Computed values

PET-OMAD-S (machine-learned potential) run on InBPAs in P3m1, #156, (10-10) in-plane biaxial strain of -0.8% finished: volume = 18.9 Å³ per atom
r²SCAN+rVV10 run on SnPtS4 in P-3m1, #164 finished: theoretical band gap = 1.11 eV
PBEsol run on AuInO2 in P63/mmc, #194, +1.2% [11-20] uniaxial strain (remark: doubtful) finished: density of states within about 0.2 eV of the Fermi level = 0.063 states/eV per atom
r2SCAN run on Zn2SSe in P3m1, +2% biaxial strain in the (0001) plane finished: energy relative to the unstrained cell = 7.292 meV/atom, mean in-plane stress, positive in tension = 2.649 GPa
r2SCAN run on Fe4Co3Ni in Cmmm, #65 finished: density of states within about 0.2 eV of the Fermi level = 0.761 states/eV per atom, spin polarisation near the Fermi level = -65.50 %, largest spin moment on one atom = 3.059 μB
PET-MAD-S 1.6 (machine-learned potential) run on ordered Mg0.5Zn0.5Se in R-3m, #166 finished: volume = 19.7 Å³ per atom
MACE-MPA-0 (machine-learned potential) run on PdNi7Si8 in Cm, #8 finished: bulk modulus = 161 GPa
MACE-MPA-0 (machine-learned potential) run on Lu2O3 in R-3c finished: volume = 13.6 Å³ per atom; vs experiment: Lu2O3 (I213): volume = 14.02 Å³/atom (diffraction)
PET-OMat-S+D3(BJ) (machine-learned potential) run on 2H-WSSe, [0001]–[11-20] shear strain: +5.4% finished: energy relative to the unstrained cell = 2.345 meV/atom, shear stress = 0.658 GPa
PET-OMat-S (machine-learned potential) run on Cr4GaSiC2 in P-6m2, #187 finished: lowest optical phonon at the zone centre (negative if imaginary) = 98.40 cm⁻¹
PBE run on Hf4ZrC5 in I4/mmm finished: density of states within about 0.2 eV of the Fermi level = 0.135 states/eV per atom
LDA run on ordered Zr0.2Hf0.8N in I4/mmm, #139 finished: theoretical band gap = 0.00 eV
PBE+D3(BJ) run on ordered Cd0.5Zn0.5Se in R3m, #160, (0001) in-plane biaxial strain of +2% finished: volume = 26.0 Å³ per atom
MACE-MPA-0 (machine-learned potential) run on BaCaZr2O6 in Fm-3m, #225 finished: bulk modulus = 156 GPa
SevenNet-0 (machine-learned potential) run on strontium metaplumbate (SrPbO3) in Imma, #74 finished: volume = 15.5 Å³ per atom; vs experiment: SrPbO3 (Pnma): volume = 14.54 Å³/atom (diffraction)
PBEsol run on ScMnCo in Imma, #74 (remark: not the ground state) finished: lowest optical phonon at the zone centre (negative if imaginary) = 138.8 cm⁻¹
vdW-DF-cx run on FeZnSSe in Cm, #8 finished: magnetic moment = 0.00 μB per atom
r2SCAN run on Y4AgHg2In in R-3m finished: lattice constant a = 5.232 Å, lattice constant c = 25.70 Å, density = 8.008 g/cm³, mean distance to the nearest neighbour = 3.148 Å, shortest distance from Ag to its first shell of neighbours = 3.143 Å, longest distance from Ag to its first shell of neighbours = 3.186 Å
LDA run on ordered FeS0.25Te0.75 in I4mm, #107, at p = 3 GPa finished: density of states within about 0.2 eV of the Fermi level = 0.928 states/eV per atom, spin polarisation near the Fermi level = -17.89 %, largest spin moment on one atom = 1.697 μB
PBE run on KAgZrS3 in Cmcm, #63 (remark: doubtful) finished: hole mass (harmonic mean over directions) = 0.572 m_e
HSE06@PBE run on ordered Ge1.5Si1.5N4 in Pm, #6, -0.5% [001] uniaxial strain finished: theoretical band gap = 4.66 eV
LDA run on Al3SbAs2 in P3m1, #156 (remark: doubtful: it includes the strain energy of another functional's geometry) finished: formation energy = -0.32 eV per atom
PET-OMAD-S (machine-learned potential) run on Ge5Si7 in P3m1, #156, +2% strain along the [1-100] axis, no transverse cell relaxation finished: energy relative to the unstrained cell = 3.795 meV/atom, uniaxial stress, positive in tension = 2.833 GPa
PET-MAD-S 1.6 (machine-learned potential) run on CuAlSSe in R3m, #160 finished: lowest optical phonon at the zone centre (negative if imaginary) = 60.55 cm⁻¹